Calculated properties

Task: estimate the PBEsol result for SnSi5 (space group I-4m2) (+2.4% uniaxial strain along [110]).
Answer: volume 22.4 Å³/atom

Task: estimate the HISS+SOC result for BaHBrCl (space group Pm, monoclinic) (P = 4 GPa).
Answer: volume 24.2 Å³/atom

Task: estimate the r2SCAN result for magnesium lead tin sulfide (Mg₂PbSnS₄) (space group P2/m, monoclinic).
Answer: volume 21.7 Å³/atom

Task: estimate the r2SCAN result for TaNbN2 (space group Amm2).
Answer: volume 10.6 Å³/atom

Task: estimate the Hartree-Fock result for potassium lithium arsenide (KLi₂As) (space group Pmmn, orthorhombic).
Answer: volume 25.4 Å³/atom

Q: What does PET-OMAD-S+D3(BJ) (machine-learned potential) give for orthorhombic SiS2 (space group Ibam)?
A: The volume is 22.2 Å³/atom.
When SiS2 (Ibam) is measured, the volume is 24.96 Å³/atom (diffraction).

Q: What does HSE06 give for titanium tantalum carbide (Ti₃TaC₂) (space group R3̄m, rhombohedral)?
A: The volume is 13.2 Å³/atom.

Task: estimate the LDA result for Ti₂WC₂Si (space group P6̄m2, hexagonal).
Answer: volume 11.5 Å³/atom

Q: What does r2SCAN+D3(BJ) give for 1T-SnSe₂ (space group P3̄m1, trigonal)?
A: The volume is 26.3 Å³/atom.
In experiments on SnSe2 (P-3m1), the volume is 25.74 Å³/atom (diffraction).

Task: estimate the HISS result for InGa₂BPN₃ (space group Cm, monoclinic).
Answer: volume 12.3 Å³/atom

Q: What does PBEsol give for barium gallium silicide (BaGa₃Si) (space group I4mm, tetragonal)?
A: The volume is 21.2 Å³/atom.

Task: estimate the PET-OMAD-S (machine-learned potential) result for Mg4Ga4PN3 (space group I4mm).
Answer: volume 14.4 Å³/atom

Q: What does r2SCAN+D3(BJ) give for ordered Mg₀.₆Zn₀.₄O (space group C2/m, monoclinic) ((010) plane strained biaxially by +0.75%)?
A: The volume is 9.4 Å³/atom.

Q: What does PBEsol give for SrCa2O3 (space group Immm)?
A: The volume is 15.5 Å³/atom.

Q: What does HSE12 give for thallium aluminum hydride (Tl₂AlH₅) (space group P4/mmm, tetragonal)?
A: The volume is 15.7 Å³/atom.

Q: What does r2SCAN give for VFeF6 (space group R-3)?
A: The volume is 12.6 Å³/atom.

Q: What does PBEsol give for magnesium gold aluminum silicide (Mg₃AuAl₃Si₂) (space group P6̄2m, hexagonal)?
A: The volume is 17.5 Å³/atom.

Q: What does r2SCAN+rVV10 give for GeO (space group Pca2₁, orthorhombic)?
A: The volume is 15.8 Å³/atom.

Task: estimate the LDA result for the Ba-Al compound BaAl₂ (space group Fd3̄m, cubic).
Answer: volume 24.0 Å³/atom

Q: What does HSE06 give for the Pt-Ni-Ga compound Pt₂NiGa (space group P4/mmm, tetragonal)?
A: The volume is 13.9 Å³/atom.

Q: What does MACE-MPA-0 (machine-learned potential) give for BiGaS3 (space group P21/m)?
A: The volume is 27.3 Å³/atom.

Task: estimate the LDA result for manganese nitride (Mn₆N) (space group P3̄1m, trigonal) ((0001) plane strained biaxially by +1.6%).
Answer: volume 9.7 Å³/atom

Task: estimate the SevenNet-l3i5 (machine-learned potential) result for HfV₂SiC₄ (space group P3m1, trigonal) (remark: doubtful: it relaxed to a cell whose proportions differ from the given one's by over 8%).
Answer: volume 12.4 Å³/atom

Task: estimate the HSE06 result for Sc₃As₂S (space group Immm, orthorhombic) ((100) plane strained biaxially by -2%).
Answer: volume 18.9 Å³/atom